crystal & symmetry & system & theory & bulk modulus B [GPa] & lab value \\
\hline
ZnCo$_{2}$O$_{4}$ & Imma, #74 & spin-unpolarized & r²SCAN+U & 193 & - \\
Be$_{4}$NiO$_{5}$ & R3m, #160 & - & r2SCAN & 207 & - \\
TiSi$_{2}$N$_{4}$ & Fd-3m, #227 & - & r2SCAN & 281 & - \\
AcFe$_{2}$Ge$_{2}$ & I4/mmm, #139 & - & PBEsol & 109 & - \\
TiMnGe & P-62m, #189 & - & r2SCAN & 114 & - \\
Ba2Sr4PbBiON & Pmmm & - & r²SCAN+rVV10 & 45 & - \\
MnFeF$_{5}$ & C2/c, #15 & - & r²SCAN+U & 46 & - \\
NaCdAs & Pnma & - & r²SCAN+rVV10 & 47 & - \\
PbMn2F6 & Pmn21 & - & r²SCAN+U & 52 & - \\
Sr2YPbN & P4/mmm & - & r²SCAN+rVV10 & 61 & - \\
HgSn2SbAs & Imma & - & r²SCAN+rVV10 & 49 & - \\
B$_{2}$O$_{3}$ & Fdd2, #43 & - & r²SCAN+rVV10 & 18 & B2O3 (Cmc21): bulk modulus 169.9 GPa (XRD equation of state) \\
pyrite-type SiN$_{2}$ & - & - & r2SCAN & 351 & bulk modulus 354 GPa \\
Pa$_{2}$CuC$_{2}$ & I4/mmm, #139 & - & r2SCAN & 158 & - \\
BeB$_{2}$CN$_{4}$ & I-42m, #121 & - & r2SCAN & 364 & - \\
MnInF3 & P213 & - & r²SCAN+U & 56 & - \\
La$_{2}$Fe$_{3}$Si$_{4}$ & Cmcm, #63 & - & r2SCAN & 98 & - \\
CaZr2CN2 & P-3m1 & - & r2SCAN & 190 & - \\
HgBeSe2 & I-42d & - & r²SCAN+rVV10 & 66 & - \\
Ba$_{6}$Ni$_{3}$Sc$_{2}$IrO$_{18}$ & P3m1, #156 & - & r²SCAN+U & 130 & - \\
CsAgI$_{2}$ & Cmc2$_{1}$, #36 & - & r2SCAN & 13 & - \\
BaVO$_{3}$ & R-3m, #166 & - & r2SCAN & 125 & - \\
FePd$_{2}$Au & I4/mmm, #139 & - & r2SCAN & 177 & - \\
Lu3GaC & Pm-3m & - & r2SCAN & 95 & - \\
NiFe2O4 & P4122 & - & r²SCAN+U & 198 & NiFe2O4 (Fd-3m): bulk modulus 198.2 GPa (single crystal, from measured single-crystal elastic constants) \\
RbU$_{2}$O$_{6}$ & P4mm, #99 & - & r2SCAN & 146 & - \\
Ti2VN4 & Fd-3m & - & r2SCAN & 259 & - \\
Fe$_{3}$Co$_{2}$ & R-3m, #166 & - & r2SCAN & 209 & - \\
Nb3Ni & Pm-3n & - & r2SCAN & 192 & - \\
IrMoO$_{6}$ & Pn-3, #201 & - & r²SCAN+U & 53 & - \\
AlGeSe & R-3m, #166 & - & r²SCAN+rVV10 & 37 & - \\
MnB4O7 & Cmcm & - & r²SCAN+U & 222 & - \\